GGA-PBE predicts that Fe3Au3O8 (space group #155) has a cell volume per atom of 12.4 Å³/atom.
GGA-PBEsol predicts that Pt2Si (space group #194) (at 20 GPa) has a cell volume per atom of 13.4 Å³/atom. Measurements on Pt2Si (I4/mmm) at ambient pressure find a volume of 15.49 Å³/atom (diffraction).